BiSbSeTe$_2$ (space group C2/m), two-dimensional structure, 1L nanosheet by PBE+D3(BJ) -> formation energy -0.16 eV per atom
monoclinic KO$_3$Cl(010) surface, film 11.2 angstroms in thickness by r2SCAN -> calculated band gap 5.76 eV; vs experiment: bulk KO3Cl (P21/m): band gap 8.0 eV (reflection and photoemission yield spectra)
CuAlGe2P4 (space group I-4), Sn substituting for Al, 1 in 4 by PBEsol (remark: doubtful: it includes the strain energy of another functional's geometry) -> substitution energy 1.80 eV
rhenium technetium oxide (ReTcO$_6$) (space group P4/mmm), neutral V$_{\mathrm{Tc}}$ defect, 32-atom cell, chemical potentials of the pure elements by PBEsol (remark: doubtful) -> formation energy 10.69 eV
wurtzite GaP(11$\bar{2}$0) surface (space group P6$_3$mc), film 9.6 angstroms in thickness by PBE -> electron affinity 3.78 eV; vs experiment: GaP (F-43m): electron affinity 3.75 eV
magnesium manganese germanide (MgMnGe) (space group P4/nmm), (100) surface plane, film 5.8 angstroms in thickness by vdW-DF-C09 -> density of states within about 0.2 eV of the Fermi level 0.699 states/eV per atom, spin polarisation near the Fermi level -4.15 %, largest spin moment on one atom 3.207 μB
SnGeS$_2$Se$_2$ (space group Pm) by PBE+D3(BJ) -> mean spacing of the layers 5.859 Å
TaNb$_2$CN$_2$ (space group Imm2) by r2SCAN -> formation energy -1.01 eV per atom
zinc-blende GaN (space group F-43m), (110) surface, 6.4 Å film by LAK -> calculated smallest direct gap 2.076 eV; vs experiment: bulk GaN (cubic, F-43m): band gap 3.23 eV (300 K)
Cd4S3Se (space group R-3m), As substituting for S (site 2 of 2), 1 in 12 by PBEsol -> density of states within about 0.4 eV of the Fermi level 0.208 states/eV per atom
Al$_4$AsSb$_3$(010) surface (space group Cm), film 8.6 angstroms in thickness by HSE03 -> electron affinity 4.09 eV
intermetallic Zr$_6$AlSn (space group Pm$\bar{3}$), neutral V$_{\mathrm{Zr}}$ defect, 32-atom cell, chemical potentials of the pure elements by r2SCAN -> formation energy 1.87 eV
palladium nickel silicide (PdNiSi$_2$) (space group Pmn2$_1$), (010) surface plane, film 16.1 angstroms in thickness by PBE -> density of states within about 0.2 eV of the Fermi level 0.403 states/eV per atom
hafnium zirconium sulfide (Hf$_3$ZrS$_8$) (space group P$\bar{3}$m1), two-dimensional structure, 2-layer-thick film by PBE+D3(BJ) -> mean distance to the nearest neighbour 2.540 Å, height between the outermost atoms 8.684 Å, mean spacing of the layers 5.774 Å
LiCaHSiO4 (space group P21) by PBEsol -> density 2.725 g/cm³, mean distance to the nearest neighbour 1.584 Å, lattice constant a 5.304 Å, lattice constant b 6.597 Å, lattice constant c 5.335 Å, β of the conventional cell 113.8 °
lead tin oxide (PbSnO$_2$) (space group Pmma), two-dimensional structure, 1L nanosheet by r²SCAN+rVV10 -> cleavage energy 0.40 J/m²